First-principles data

Ge2Cu3ZnO6 (P4mm) by SevenNet-0 (machine-learned potential) (remark: doubtful: it includes the strain energy of another functional's geometry) => formation energy -0.76 eV atom⁻¹
NCl (P-1) by rev-vdW-DF2 => formation energy -0.11 eV atom⁻¹
LuAgS2 (I4_1md), at 3 GPa by DFT-HSE06 => average volume per atom 20.5 A^3/atom
Sn4Hg2S3Te3 (Pm) by DFT-PBEsol => density ρ 6.555 g/cc, average nearest-neighbor distance ⟨dNN⟩ 2.701 Å, a 7.489 Å, lattice parameter b 4.332 Å, lattice constant c 10.86 Å, β angle of the conventional unit cell 103.0 degrees
PbHg2SeTe2 (P3m1), at 2 GPa by DFT-r2SCAN => a 4.501 Å, lattice constant c 23.99 Å, density ρ 7.436 g/cc, average nearest-neighbor distance ⟨dNN⟩ 2.797 Å, avg. NN distance at the Hg site (4 neighbors) 2.755 Å
cuprous bromide (P6_3mc), at 3 GPa by DFT-PBEsol => effective mass of electrons 0.13 mₑ; vs lab value: CuBr (F-43m) at ambient pressure: electron mass = 0.28 m_e
Mg2Zn2SSe2Te (Amm2) by DFT-PBEsol => formation energy -0.85 eV atom⁻¹
ramsdellite TiO2 (Pnma), +2.4% uniaxial strain along [001], other dimensions held by DFT-PBEsol => theoretical Eg (direct) 2.657 eV; vs lab value: unstrained TiO2 (anatase, I41/amd): smallest direct gap = 3.98 eV (experiment quoted from earlier work)
CrV2Te4 (Cm) by PET-OMat-S (machine-learned potential) (remark: doubtful: it relaxed to a cell whose proportions differ from the given one's by over 8%) => average volume per atom 24.3 A^3/atom
Sc6S2OSe6 (Imm2), -3.6% biaxial strain in the (001) plane by DFT-HSE06 => average volume per atom 31.2 A^3/atom
Fr4AuBr3 (Cmmm) by DFT-HSE06 => formation energy -1.46 eV atom⁻¹
Ti2NiAl3 (Cmmm), on the lattice of Ti2PtAl3 by DFT-r2SCAN => average nearest-neighbor distance ⟨dNN⟩ 2.716 Å, avg. NN distance at the Ni site (12 neighbors) 2.756 Å
Hf3Rh (Cmcm), on the lattice of Ti3Rh by DFT-r2SCAN => density of states within about 0.2 eV of the Fermi energy 0.686 states/eV per atom, Hill shear modulus 88.45 GPa, Hill Young's modulus EH 240.4 GPa, VRH Poisson's ratio 0.359, longitudinal sound speed in the polycrystalline material 4.863 km/s, transverse sound velocity vt of the polycrystalline aggregate 2.283 km/s
NbPt8 (I4/mmm) by OFR2 => average volume per atom 15.2 A^3/atom
zinc metavanadate (C2/m), on the lattice of CdV2O6 by GLLB-SC => theoretical electronic band gap 3.75 eV; vs lab value: unstrained ZnV2O6 (C2/m): band gap = 2.09 eV (powder, diffuse reflectance)
Ta3Pt4 (I4/mmm) by DFT-PBEsol => density of states within about 0.2 eV of the Fermi energy 0.499 states/eV per atom